| crystal | space group | system | method | remark | result | measured |
|---|---|---|---|---|---|---|
| NbCo$_{2}$Fe | P4/mmm | - | HSE06 hybrid DFT | not the ground state | D(E) averaged from about 0.2 eV below to about 0.2 eV above E$_{F}$ 0.376 states/eV per atom; spin polarization near the Fermi level -2.68 %; maximum spin magnetic moment on a single atom 3.208 Bohr magnetons | - |
| BN | P$\bar{6}$m2 | uniaxial [1$\bar{1}$00] strain of +2% | rev-vdW-DF2 | doubtful | hole eff. mass (directional harmonic avg.) 1.339 m_e | - |
| ThZrTiO6 | Cm | -0.8% uniaxial strain along [100] | r2SCAN meta-GGA | - | hole eff. mass (directional harmonic avg.) 1.573 m_e; strain energy 0.398 meV/atom; σ$_{uniaxial}$ (tensile > 0) -1.184 GPa | - |
| Nb$_{2}$MnIr$_{2}$NiAl$_{2}$ | P$\bar{4}$m2 | - | RPA@r2SCAN | doubtful: it includes the strain energy of another functional's geometry | ΔE$_{f}$ -0.6 eV/atom | - |
| Al$_{2}$GaP$_{2}$As | I4mm | (110)-plane biaxial strain: +1.5% | MS-PBEl | - | computed band gap 0.0 eV | - |
| La4SnPbO10 | P2/m | +4.5% uniaxial strain along [010], other dimensions held | HSE06 hybrid DFT | - | mean nearest-neighbor separation 2.264 angstrom; min. Sn–1NN distance 2.044 angstrom; first-shell Sn bond distance (max.) 2.219 angstrom | - |
| ScSb | P6$_{3}$/mmc | wurtzite input cell | HSE06 hybrid DFT | - | atomic volume 31 A^3/atom | ScSb (Fm-3m): volume 25.14 Å³/atom (diffraction) |
| YAlGaN3 | Imm2 | on the lattice of YScGaN3 | r2SCAN meta-GGA | - | mean nearest-neighbor separation 2.133 angstrom; average nearest-neighbor distance at the 6-coordinate Al site 2.201 angstrom | - |
| K$_{4}$Cu$_{2}$PSb | Amm2 | - | DSH | - | computed minimum vertical band gap 2.400 eV | - |
| ZrRuOsAl | F$\bar{4}$3m | cell parameters taken from ZrRuFeAl | DFT-LDA | - | D(E) averaged from about 0.2 eV below to about 0.2 eV above E$_{F}$ 0.715 states/eV per atom; Fermi velocity averaged over the Fermi surface 4.221 10⁵ m/s | - |
| Fe$_{6}$SnSi | P4/mmm | nonmagnetic calculation | r2SCAN-L | - | computed band gap 0.0 eV | - |
| Sc4Y3Te | Cmmm | - | PET-OMat-S (machine-learned potential) | - | ΔE$_{f}$ 0.1 eV/atom | - |